RbMgCl3 (Pm-3m), start: r²SCAN / G₀W₀@r2SCAN / least direct gap by G0W0 from r2SCAN: 8.29 eV / excess of the least direct gap over the band gap by G0W0 from r2SCAN: 0.39 eV
cubic perovskite SrHfS3 / G₀W₀@r2SCAN / least direct gap by G0W0 from r2SCAN: 2.35 eV / excess of the least direct gap over the band gap by G0W0 from r2SCAN: 0.56 eV
γ-Na2MoO4, start: r²SCAN / G₀W₀@r2SCAN / least direct gap by G0W0 from r2SCAN: 7.30 eV / excess of the least direct gap over the band gap by G0W0 from r2SCAN: 0.03 eV [experimental value: Na2MoO4 (Fd-3m): optical gap = 4.57 eV (absorption edge from [F(R)hv]^2 plot, UV-Vis diffuse reflectance)]
ordered Sr0.25Ca0.75O (Pm-3m) / G₀W₀@r2SCAN / least direct gap by G0W0 from r2SCAN: 6.10 eV / excess of the least direct gap over the band gap by G0W0 from r2SCAN: 0.00 eV
Bi2ScO4Cl (P4/mmm), start: r²SCAN / G₀W₀@r2SCAN / least direct gap by G0W0 from r2SCAN: 3.21 eV / excess of the least direct gap over the band gap by G0W0 from r2SCAN: 0.12 eV
Li2ZnCl4 (I-42m), start: r²SCAN / G₀W₀@r2SCAN / least direct gap by G0W0 from r2SCAN: 8.21 eV / excess of the least direct gap over the band gap by G0W0 from r2SCAN: 0.00 eV
Li2PtO3 (C2/m) / G₀W₀@r2SCAN / least direct gap by G0W0 from r2SCAN: 4.02 eV / excess of the least direct gap over the band gap by G0W0 from r2SCAN: 0.03 eV [experimental value: band gap = 2.3 eV (UV-visible reflectance)]
CdTe, start: r²SCAN / G₀W₀@r2SCAN / least direct gap by G0W0 from r2SCAN: 1.80 eV / excess of the least direct gap over the band gap by G0W0 from r2SCAN: 0.00 eV [experimental value: band gap = 1.5 eV (bulk)]
Nb3Os2CuSn3 (Cc), start: r²SCAN / G₀W₀@r2SCAN / least direct gap by G0W0 from r2SCAN: 0.80 eV / excess of the least direct gap over the band gap by G0W0 from r2SCAN: 0.01 eV
Ca2GaPaO6 (P21/c) / G₀W₀@r2SCAN / least direct gap by G0W0 from r2SCAN: 6.28 eV
Sr3BN3 (P4/mmm), start: r²SCAN / G₀W₀@r2SCAN / least direct gap by G0W0 from r2SCAN: 1.60 eV / excess of the least direct gap over the band gap by G0W0 from r2SCAN: 0.01 eV
CdBeSiSe4 (I-4) / G₀W₀@r2SCAN / least direct gap by G0W0 from r2SCAN: 3.15 eV / excess of the least direct gap over the band gap by G0W0 from r2SCAN: 0.09 eV